compound, space group, case, method, result, lab value
Ti3VCN3, Amm2, -, DFT-PBE, a 2.989 Å; b-axis length 8.483 Å; c 5.988 Å; mass density 5.437 g/cm^3; mean NN distance 2.098 Å, -
CsVBr3, "P63/mmc, hexagonal", no spin, DFT-PBEsol, a 7.797 Å; c 5.418 Å; mass density 4.932 g/cm^3; mean NN distance 2.767 Å, "CsVBr3 (P63/mmc): a = 7.57, c = 6.32 Å (diffraction)"
CsW3Cl9, P-3, +0.8% biaxial strain in the (0001) plane, DFT-r2SCAN, a 9.730 Å; c 8.538 Å; mass density 4.761 g/cm^3; mean NN distance 2.513 Å; minimum first-shell distance around Cs 3.497 Å; largest Cs–ligand distance in the first coordination shell 3.501 Å, -
Hf3V2Se10, "P-3m1, trigonal", -1.5% biaxial strain in the (0001) plane, PBE+D3(BJ), a 3.541 Å; c 29.80 Å; mass density 7.324 g/cm^3; mean NN distance 2.589 Å; minimum first-shell distance around V 2.519 Å; largest V–ligand distance in the first coordination shell 2.520 Å, -